Computed values

Compound & Symmetry & Case & Method & Remark & Result & expt. \\
\hline
monoclinic lithium antimonate (LiSbO3) & C2/c, #15 & - & HSE & - & theoretical direct band gap 4.88 eV & - \\
tetragonal NbSiP & P4/nmm, #129 & - & GGA-PBE & - & ρ 5.51 g/cc; formation energy with respect to competing phases -3 meV/atom; energy of cohesion 5.70 eV/atom; density of states at the Fermi energy 0.24 per eV per atom & - \\
tetragonal LaIrAl2Si & I4mm, #107 & - & GGA-PBE & - & ρ 7.03 g/cc; energy of cohesion 5.44 eV/atom; density of states at the Fermi energy 0.45 per eV per atom & - \\
tetragonal NaBeP & P4/nmm, #129 & - & GGA-PBE & - & atomic volume 16 Å³/atom & - \\
triclinic SbAs7 & P1, #1 & - & AFQMC on cohesion (with the RPA's size correction) & - & atomisation energy per atom calculated with AFQMC 2.88 eV/atom; correlation fraction of the cohesive energy (E_coh^corr/E_coh) 82 % & - \\
LiNbO3-type PbZnO3 & - & - & r²SCAN & - & theoretical E_gap 0.2 eV & - \\
NaMn2Cl6 & C2/m & - & r2SCAN+U & - & ρ 2.67 g/cc; formation energy with respect to competing phases 5 meV/atom & - \\
orthorhombic manganese diantimonide (MnSb2) & Pnnm, #58 & - & LDA & - & atomic volume 20 Å³/atom & - \\
orthorhombic CaCo4O5 & Pbcn, #60 & - & r2SCAN+U & - & ρ 4.63 g/cc; formation energy with respect to competing phases 42 meV/atom & - \\
BiOF & Pbcm & - & HSE & - & atomic volume 15 Å³/atom & BiOF (P4/nmm): volume 14.66 Å³/atom (diffraction) \\
rhombohedral Sr2SbBr & R-3m, #166 & - & G0W0@r2SCAN & - & lowest direct r2SCAN+G0W0 bandgap 2.02 eV; direct QP gap minus fundamental QP gap (G_0W_0 from r2SCAN) 0.00 eV & - \\
orthorhombic TiOI & Pmmn, #59 & - & r2SCAN+U+rVV10 & the magnetic order is undecided & largest site-resolved magnetic moment 0.70 μ_B; Js 0.18 T; E(lowest non-FM order) − E(FM) 0.0 meV per magnetic atom & - \\
tetragonal CaNi4Pt4Al4 & I4/mmm, #139 & - & GGA-PBE & - & ρ 9.95 g/cc; energy of cohesion 5.00 eV/atom; density of states at the Fermi energy 0.50 per eV per atom & - \\
monoclinic As2PoTe2 & P2_1/c, #14 & - & r2SCAN+rVV10 & the crystal is unstable & energy liberated on incorporation of O2 4.45 eV per molecule & - \\
orthorhombic Cs5PdP2 & Cmcm, #63 & - & r²SCAN & - & net magnetic moment μ 0.0 Bohr magnetons per atom & - \\
orthorhombic BaEu2Au2Sb2 & Immm, #71 & - & GGA-PBE & - & net magnetic moment μ 2.0 Bohr magnetons per atom & - \\
tetragonal BiTh2N2 & I4/mmm, #139 & - & r²SCAN & - & atomic volume 23 Å³/atom & volume 22.62 Å³/atom (diffraction) \\
triclinic Li2Fe2(SO4)2F3 & P1, #1 & - & r2SCAN+U & - & theoretical direct band gap 2.11 eV & - \\
monoclinic MgTa2H4 & C2/m, #12 & - & r²SCAN & - & ρ 9.97 g/cc; energy of cohesion 4.07 eV/atom; density of states at the Fermi energy 0.146 per eV per atom & - \\
Cs2OsO4F2 & R3 & - & HSE06, on r2SCAN's cells & - & pressure derivative of the HSE06 energy gap -119.8 meV per GPa & - \\
monoclinic SrZnOsO5 & C2/c, #15 & - & r²SCAN & the magnetic order is undecided & largest site-resolved magnetic moment 0.86 μ_B; Js 0.22 T; absolute value of the spin polarization at EF 100 %; E(lowest non-FM order) − E(FM) 3.7 meV per magnetic atom & - \\
tetragonal ThSnOS2 & P4/nmm, #129 & - & HSE & - & theoretical E_gap 1.4 eV & - \\
Cu2Cr2O7Cl2 & C2 & - & r²SCAN & - & atomic volume 16 Å³/atom & - \\
monoclinic Sr2CuO2(OH)2 & C2/m, #12 & - & r²SCAN & - & ρ 4.08 g/cc; formation energy with respect to competing phases 76 meV/atom; energy of cohesion 4.50 eV/atom; density of states at the Fermi energy 0.07 per eV per atom & - \\
Sm2Pt2Cd & P4/mbm & element: H & r²SCAN & - & mean hydrogen binding energy in the H-filled host 0.16 eV & - \\
Mg7Al2O10 & P2/m & - & r2SCANh & - & theoretical E_gap 6.6 eV & - \\
Lu2RuC2 & Pnma & - & r²SCAN & - & atomic volume 15 Å³/atom & - \\
monoclinic SrB2O3F2 & P2_1, #4 & - & HSE & - & theoretical E_gap 8.9 eV & - \\
tetragonal V3SbH4 & P4/mmm, #123 & - & r²SCAN & - & ρ 5.84 g/cc; formation energy with respect to competing phases 106 meV/atom; energy of cohesion 3.41 eV/atom; density of states at the Fermi energy 0.39 per eV per atom & - \\
cubic SrVO3 & - & - & r2SCAN+U & - & largest site-resolved magnetic moment 0.87 μ_B; Js 0.21 T; absolute value of the spin polarization at EF 100 %; E(lowest non-FM order) − E(FM) 9 meV per magnetic atom & - \\
ThNi8BeSi4 & Ima2 & - & r²SCAN & - & net magnetic moment μ 0.0 Bohr magnetons per atom & - \\
AgAlCl4 & P-42c & - & HSE & - & net magnetic moment μ 0.0 Bohr magnetons per atom & - \\